Simulation summary

crystal	space group	system	measured	theory	bulk modulus K [GPa]
tetragonal ScIn2Sn	#139	treated as non-magnetic	-	r²SCAN	67
CuTh2Te6	Pm	-	-	r2SCAN+rVV10	55
orthorhombic barium magnesium fluoride (BaMgF4)	#36	-	bulk modulus 60.65 GPa (orthorhombic, 293 K, adiabatic, Hill average of single-crystal constants, ultrasonic pulse)	r²SCAN	61
hexagonal SrAgPb	#187	-	-	r²SCAN	41
cubic bismuth ferrite (BiFeO3)	#198	-	BiFeO3 (R3c): bulk modulus 100 GPa (powder, synchrotron XRD in a diamond anvil cell at room temperature)	r2SCAN+U	100
Rb2Te2	P-62m	-	-	r2SCAN+rVV10	14
HeCdV2O6	C2/m	-	-	r2SCAN+rVV10	45
Ca3PbSe4	Pm-3m	-	-	r2SCAN+rVV10	54
Li4Mo3O11	C2	no spin	-	r²SCAN	17
Y2RhIn8	P4/mmm	-	-	r²SCAN	71
tetragonal Li2Ti2MoOF14	#88	-	-	r2SCAN+rVV10	31
tetragonal CuBS2	#122	-	-	r²SCAN	123